Simulation summary

Sc₃CoIn₂ (space group P4/mmm), under 5 GPa pressure
functional: GGA-PBEsol
remark: doubtful
largest local spin magnetic moment μ_spin: 0.554 Bohr magnetons

Sn₂NiF₆ (space group P-3), AFM, alternating (0001) planes
functional: HSE
largest local spin magnetic moment μ_spin: 1.794 Bohr magnetons

In₂PbFeCl₆ (space group R-3), -2.4% [11-20] uniaxial strain, lateral dimensions fixed
functional: HSE
largest local spin magnetic moment μ_spin: 3.610 Bohr magnetons

ZrVS₄ (space group P-3m1)
functional: HSE06+D3(BJ)
largest local spin magnetic moment μ_spin: 1.109 Bohr magnetons

Cs₂InCrBr₆ (space group Fm-3m)
functional: r2SCAN+SOC
remark: not the ground state
largest local spin magnetic moment μ_spin: 3.095 Bohr magnetons
largest single-atom μ_orb (magnitude): 0.012 Bohr magnetons

La₆IrO₁₂ (space group R-3), ε_biax = +3% in the (0001) plane, all other strains zero
functional: mBEEF
largest local spin magnetic moment μ_spin: 1.592 Bohr magnetons

EuHCl (space group P4/nmm), uniaxial [110] strain of +1%
functional: PBE0
largest local spin magnetic moment μ_spin: 6.817 Bohr magnetons

Lu2TiNbO7 (space group Cmcm)
functional: HSE
largest local spin magnetic moment μ_spin: 0.922 Bohr magnetons

CsRb₂MnO₄ (space group I-42m), under 0.5 GPa pressure
functional: GGA-PBEsol
largest local spin magnetic moment μ_spin: 1.392 Bohr magnetons

Ba2VO3H (space group Immm), at 3 GPa
functional: HSE
remark: doubtful: the result may have an error that comes from the set-up or the analysis
largest local spin magnetic moment μ_spin: 1.527 Bohr magnetons

K₄IrS₄ (space group C2/m)
functional: TASK
remark: not the ground state
largest local spin magnetic moment μ_spin: 1.578 Bohr magnetons

NdGaO3 (space group Pnma), +3% biaxial strain in the (001) plane
functional: LAK
largest local spin magnetic moment μ_spin: 2.729 Bohr magnetons
experiment: unstrained NdGaO3 (Pnma): ordered moment = 1.1 μB (for Nd, powder neutron diffraction)

Ti₃Au₂In (space group P4/mmm), under 8 GPa pressure
functional: GGA-PBEsol
remark: doubtful
largest local spin magnetic moment μ_spin: 0.000 Bohr magnetons

K4NiO4 (space group C2/m), spins alternating (001) planes
functional: r²SCAN
largest local spin magnetic moment μ_spin: 0.966 Bohr magnetons
total energy relative to the FM-initialised calculation: 0.40 meV per Ni atom

Ba₂LaRuO₆ (space group R-3), uniaxial [1-100] strain of -0.8%
functional: GGA-PBEsol
largest local spin magnetic moment μ_spin: 1.498 Bohr magnetons
strain energy Es: -0.076 meV per atom
tension-positive uniaxial stress: 0.061 GPa
experiment: unstrained Ba2LaRuO6 (P-1): ordered moment = 1.96 μB (powder, for Ru, neutron diffraction)

Mn3FeGe2F12 (space group C2)
functional: GGA-PBEsol
largest local spin magnetic moment μ_spin: 4.274 Bohr magnetons